Computed values

Q: What does rev-vdW-DF2 give for NbWTe4 (P-6m2) (+3.6% uniaxial strain parallel to [1-100])?
A: The mean atomic volume is 26.5 Å³/atom.

Q: What does PET-MAD-S 1.6 (machine-learned potential) give for Sr2ZnWO6 (P2_1/c) (-1.5% uniaxial strain parallel to [010])?
A: The mean atomic volume is 12.4 Å³/atom.
When unstrained Sr2ZnWO6 (P21/c) is measured, the volume is 12.52 Å³/atom (diffraction).

Task: estimate the PBEsol+D3 result for cubic Ag2O.
Answer: mean atomic volume 17.5 Å³/atom
Experimentally, Ag2O (Pn-3m) has a volume of 17.98 Å³/atom (diffraction).

Q: What does r²SCAN give for SnSi4Ge11 (Pm)?
A: The mean atomic volume is 22.7 Å³/atom.

Q: What does GGA-PBE give for InGaPAs (R3m)?
A: The mean atomic volume is 25.6 Å³/atom.

Q: What does MACE-MPA-0 (machine-learned potential) give for Mg4MnO5 (I4/mmm) (biaxially strained by -1% in the (001) plane)?
A: The mean atomic volume is 10.0 Å³/atom.

Q: What does GGA-PBE give for ZrMo3Fe3Si6 (Cmm2) (at 10 GPa) (remark: not the ground state)?
A: The mean atomic volume is 13.7 Å³/atom.

Task: estimate the PET-MAD-S 1.6 (machine-learned potential) result for Ti2Ni (Fd-3m) (at 1.5 GPa).
Answer: mean atomic volume 14.6 Å³/atom
When Ti2Ni (Fd-3m) at ambient pressure is measured, the volume is 14.94 Å³/atom (diffraction).

Q: What does SevenNet-l3i5 (machine-learned potential) give for RuPd2Ni3Si3 (Amm2)?
A: The mean atomic volume is 12.6 Å³/atom.

Q: What does LDA give for GeSi3 (P3m1) (biaxially strained by -2% in the (10-10) plane)?
A: The mean atomic volume is 19.5 Å³/atom.

Q: What does PET-OMAD-S (machine-learned potential) give for ZrTa4C5 (R-3m) (biaxially strained by +1.5% in the (0001) plane)?
A: The mean atomic volume is 11.4 Å³/atom.

Task: estimate the Vashishta (force field) result for zinc blende InP (biaxially strained by -1% in the (001) plane).
Answer: mean atomic volume 25.0 Å³/atom
As measured, unstrained InP (F-43m) has a volume of 25.03 Å³/atom (diffraction).